Computed values

Mo2V7W2 [C2/m], (010) face by r2SCAN meta-GGA => surface energy 2.85 J/m²
NdNiO3 [Pnma] by r2SCAN meta-GGA (remark: 4f moments left out) => net magnetic moment 0.20 μB per atom
full-Heusler Co2GeMn by PBEsol+DMFT at 600 K with a fixed double counting => magnetic ions' share of the states at the poorer edge of the gap by DMFT, taken as 0 if there is no gap or a wide band sets it 0.00 %, mean lasting moment of the Mn atoms by DMFT 3.40 μB
Na6O7Ti2 [P2/c] by DD-r2SCANH => excess of the least direct gap over the band gap by DD-r2SCANH 0.11 eV
sarcopside-type nickel phosphate by r2SCAN+U+rVV10 => magnetisation 0.00 T, lead of parallel spins over the best other order -7 meV per magnetic atom
Ge3N2Th4 [C2/m], (31-1) face by r2SCAN meta-GGA => work function 3.42 eV
zabuyelite (lithium carbonate) [C2/c] by r2SCAN meta-GGA => bulk modulus 60 GPa [lab value: bulk modulus 31.5 GPa (powder, high-pressure neutron diffraction)]
Cu2PdTi2 [P4/nmm] by a learned potential, at 300 K with vibrations, on a structure that the potential relaxed and DFT didn't => volume at 300 K with vibrations by a learned potential 14.37 Å³ per atom
NiAs-type IrSn by r2SCAN meta-GGA => net magnetic moment 0.00 μB per atom
HfMo2 [P63/mmc] by r2SCAN meta-GGA => volume 17.9 Å³ per atom [lab value: HfMo2 (Fd-3m): volume 17.90 Å³/atom (diffraction)]
Bi2CuFeO6 [R3] by r2SCAN+U+rVV10 => net magnetic moment 0.30 μB per atom
Fe3Nb4 [P6/mmm], (0001) face by r2SCAN meta-GGA => surface energy 2.58 J/m²
MnSiZr [Pnma], (101) face by r2SCAN meta-GGA => work function 3.57 eV
niobium tin carbide MAX phase by r2SCAN meta-GGA => density 8.26 g/cm³, energy above competing phases -32 meV/atom, cohesive energy 6.42 eV/atom, states at Fermi level 0.41 per eV per atom [lab value: density 8.4 g/cm³]
AsPd5Tl [P4/mmm] by DFT (PBEsol) => density 11.95 g/cm³, energy above competing phases -47 meV/atom, states at Fermi level 0.15 per eV per atom
BeCoRe [Imma] by r2SCAN+DMFT at 600 K with a fixed double counting => magnetic ions' share of the states at the poorer edge of the gap by DMFT, taken as 0 if there is no gap or a wide band sets it 0.00 %